{"compound": "Cu3Au-type InLa3", "method": "PBE", "DOS near E_F (about ±0.2 eV) [states/eV per atom]": 1.470}
{"compound": "CsI3(010) surface", "space_group": "No. 62", "system": "13.6 Å film", "method": "PBEsol", "calculated minimum vertical band gap [eV]": 1.886, "experiment": "bulk CsI3 (Pnma): band gap 1.79 eV (single crystal)"}
{"compound": "O4TaY", "space_group": "No. 4", "method": "MACE-MPA-0 (machine-learned potential)", "G_Hill [GPa]": 76.67, "Hill-averaged Young's modulus [GPa]": 197.9, "highest Γ-point phonon frequency of the simulation cell [cm-1]": 761.5, "Voigt-Reuss-Hill Poisson ratio ν_VRH": 0.290, "isotropic aggregate V_P [km/s]": 5.879, "polycrystalline shear wave velocity [km/s]": 3.195, "experiment": "O4TaY (P2/c): Young's modulus 182 GPa (film, nanoindentation)"}
{"compound": "Ge3S8Si", "space_group": "No. 5", "system": "neutral S vacancy (V_S) (site 3 of 4), 24-atom cell, from the pure elements", "method": "PET-OMat-S (machine-learned potential)", "ΔE_f [eV]": 1.64}